Formula & Space group & Case & Theory & Remark & Result & experiment \\
\hline
NaCdVF6 & P-31c & - & PBE+U & - & net magnetic moment 0.22 μB/atom & - \\
cubic gallium phosphide & - & biaxially strained by +2% in the (110) plane & LDA & - & volume 20.3 Å³/atom & unstrained GaP (F-43m): volume = 20.24 Å³/atom (diffraction) \\
AlAs3In2 & P3m1 & in the unit cell of In2AlSb3 & PET-OMat-S (machine-learned potential) & - & shear modulus (Hill average) 22.15 GPa; Young's modulus (Hill average) 45.03 GPa; elastic constant C11 44.99 GPa; elastic constant C12 1.57 GPa; elastic constant C13 -0.88 GPa; elastic constant C33 50.15 GPa & - \\
HfO6Pb2Sn & Pmm2 & - & PBE & - & hole mass (harmonic mean over directions) 0.606 m_e & - \\
Ga4SSe2Te & P3m1 & - & PET-OMat-S+D3(BJ) (machine-learned potential) & - & elastic constant C44 8.49 GPa; Poisson's ratio (Hill average) 0.259 & - \\
ordered Zr0.5Ti0.5Si & Pmmm & 9 GPa & PBE & - & calculated band gap 0.00 eV & - \\
Cd2Zn2STe3 & Cm & - & PBE+D3 & - & mean electron effective mass 0.07 m_e & - \\
As2Ga3Sb & P3m1 & - & SCAN & doubtful: it includes the strain energy of another functional's geometry & formation energy -0.28 eV/atom & - \\
CInScZr & P-6m2 & biaxially strained by -1% in the (10-10) plane & r2SCAN & - & density of states within about 0.2 eV of the Fermi level 0.539 states/eV per atom; energy relative to the unstrained cell 2.901 meV/atom; mean in-plane stress, positive in tension -2.470 GPa & - \\
Cu2F4Fe & P4_122 & - & PBE+U & - & formation energy -1.74 eV/atom & - \\
LaPb3 & Pm-3m & - & MACE-MPA-0 (machine-learned potential) & - & shear modulus (Hill average) 19.54 GPa; Young's modulus (Hill average) 51.85 GPa; elastic constant C11 66.75 GPa; elastic constant C12 41.49 GPa; elastic constant C44 26.18 GPa; Poisson's ratio (Hill average) 0.327 & - \\
Cd4PbSn3 & I-42m & - & RPBE & - & volume 29.0 Å³/atom & - \\
AgCo & P-6m2 & -2.4% [11-20] uniaxial strain & LDA & - & density of states within about 0.2 eV of the Fermi level 1.321 states/eV per atom; mean Fermi velocity 2.619 10⁵ m/s; spin polarisation near the Fermi level -76.17 %; largest spin moment on one atom 1.623 μB; energy relative to the unstrained cell 4.671 meV/atom; uniaxial stress, positive in tension -5.104 GPa & - \\
Ag7Cu3Pd2Sn4 & Pm & -3.6% [001] uniaxial strain, lateral dimensions fixed & PBEsol & - & density of states within about 0.4 eV of the Fermi level 0.308 states/eV per atom; uniaxial stress, positive in tension -6.474 GPa & - \\
Li2Sn2O5 & Ccc2 & - & PBEsol & - & calculated smallest direct gap 1.950 eV & - \\
GaInSc2Se6 & P-3m1 & - & PBE & - & density 4.656 g/cm³; mean distance to the nearest neighbour 2.671 Å; lattice constant a 4.344 Å; lattice constant c 16.33 Å; mean distance from the Se site to its first shell of neighbours 2.733 Å & - \\
RhY2Zn & P4/mmm & biaxially strained by -1.5% in the (001) plane & r2SCAN & doubtful & mean Fermi velocity 4.224 10⁵ m/s & - \\
O6SnSr2Ti & P4/mmm & - & CHGNet 0.3.0 (machine-learned potential) & - & volume 13.1 Å³/atom & - \\
Cl4CsLu & R-3m & - & SevenNet-l3i5 (machine-learned potential) & - & bulk modulus 22 GPa & - \\
ordered Sn0.6Ge0.4 & P4/mbm & -0.5% [110] uniaxial strain & PBE & - & volume 24.5 Å³/atom & - \\
octalithium stannate (Li8SnO6) & R-3 & 9 GPa & HSE06@PBE & - & calculated smallest direct gap 6.425 eV & - \\
BaAl2HfO6 & R32 & at 3 GPa & PBE & - & mean electron effective mass 0.53 m_e & - \\
AuKO6Se & P312 & 12 GPa & PBE & - & change in volume -16.24 % & - \\
As3Ga2In4Sb3 & C2 & -1.2% [001] uniaxial strain & r2SCAN & doubtful: the gap is so narrow that the bands may be crossed or inverted & calculated band gap 0.07 eV & - \\